Calculated properties

- Ca2CuO2Cl2 (I4/mmm, #139), face: (0 0 1): DFT-r2SCAN share of the equilibrium shape on {001} 78.3 %
- NaAu6Ga4 (P-6m2, #187): DFT-r2SCAN density 12.15 g/cm³, energy above competing phases 45 meV/atom, cohesive energy 3.22 eV/atom, states at Fermi level 0.26 per eV per atom
- β-ZnP2 (P21/c): r2SCAN+rVV10 volume 19.4 Å³/atom; vs measured: ZnP2 (P41212): volume 19.99 Å³/atom (diffraction)
- PbCN2 (Pnma): r2SCAN+rVV10 density 6.61 g/cm³, energy above competing phases 53 meV/atom, cohesive energy 5.07 eV/atom; vs measured: density 6.6 g/cm³ (293 K)
- ordered Mg0.4Cd0.6Te0.2S0.8 (I-4m2, #119), P atom occupying a S lattice site (PS): the study of a defect (r2SCAN+rVV10, against HSE06's band edges, with one trapped carrier's self-interaction removed) defect's formation energy in mid-gap, under the growth that favours it 0.98 eV, defect's formation energy in mid-gap on its cheapest site, under the growth that favours it 0.98 eV
- ZnIn2SnSb4 (I-42m, #121): HSE06+D3 computed band gap 0.63 eV
- Sc2Ti4O9 (P-3c1, #165): DFT-r2SCAN volume 10.8 Å³/atom
- Sc6Mg2C (Fm-3m): DFT-r2SCAN (remark: the magnetic order is undecided) net magnetic moment 0.06 μB/atom